Simulation summary

Q: What does r2SCAN meta-GGA give for ordered Cd0.5Hg0.5Se0.75Te0.25 (space group R3m, No. 160)?
A: The a-axis lattice constant is 4.434 Å, the length of lattice vector c is 43.29 Å, the crystal density is 6.695 g/cc and the average nearest-neighbour interatomic distance is 2.683 Å.

Q: What does r2SCAN meta-GGA give for YAuAl2 (space group Cmcm, No. 63)?
A: The D(E) averaged from about 0.2 eV below to about 0.2 eV above E_F is 0.293 states/eV per atom.

Q: What does AM05 give for Sc2O2Se (space group P-3m1)?
A: The mean atomic volume is 14.1 Å³/atom.

Task: estimate the PET-OMAD-S (machine-learned potential) result for BaAg3Si (space group I4mm, No. 107).
Answer: formation energy -0.21 eV per atom

Task: estimate the r2SCAN meta-GGA result for NaLi2TaO4 (space group C2/m, No. 12).
Answer: formation energy -2.55 eV per atom

Task: estimate the PET-OMAD-S (machine-learned potential) result for AlVO4 (space group Cmcm, No. 63).
Answer: G_VRH 86.82 GPa, isotropic Young's modulus in the Voigt–Reuss–Hill (VRH) scheme 206.3 GPa, Poisson's ratio from the Hill-averaged bulk and shear moduli 0.188, isotropic aggregate V_P 7.878 km/s, transverse wave speed c_T in a polycrystalline solid 4.881 km/s and Debye temperature from elastic wave velocities 725.4 K

Task: estimate the TASK result for ordered PbSe0.2Te0.8 (space group C2/m, No. 12) (biaxial ε_∥ = +3%, (010) plane).
Answer: theoretical band gap 1.44 eV

Task: estimate the WC result for InPS2Se2 (space group C2, No. 5).
Answer: formation energy -0.30 eV per atom

Q: What does r2SCAN meta-GGA give for ScNaSSe (space group R3m, No. 160) (at the lattice parameters of ScAgSSe)?
A: The average nearest-neighbour interatomic distance is 2.574 Å and the Na-site bond length averaged over the 4 nearest neighbours is 2.701 Å.

Q: What does r2SCAN meta-GGA give for AlIn3P4 (space group Cm)?
A: The bulk modulus B is 73 GPa.

Q: What does MS0 give for Hf2GaC (space group P6_3/mmc, No. 194)?
A: The formation energy is -0.78 eV per atom.

Q: What does mBJ give for CsInO2 (space group R3m)?
A: The electron effective mass m* is 0.39 m_0.

Q: What does HSE06 hybrid DFT give for KTlCu2Br3Cl (space group P1, No. 1)?
A: The electron effective mass m* is 0.68 m_0.

Task: estimate the DFT (PBEsol) result for Y2AlSi2 (space group Immm, No. 71).
Answer: mean atomic volume 19.8 Å³/atom
In experiments on Y2AlSi2 (Immm), the volume is 20.17 Å³/atom (diffraction).

Q: What does optPBE-vdW give for HfTa2W3C6 (space group P4/mmm, No. 123)?
A: The D(E) averaged from about 0.4 eV below to about 0.4 eV above E_F is 0.409 states/eV per atom.

Task: estimate the r2SCAN meta-GGA result for Ti2AlO (space group P63/mmc).
Answer: D(E) averaged from about 0.2 eV below to about 0.2 eV above E_F 0.626 states/eV per atom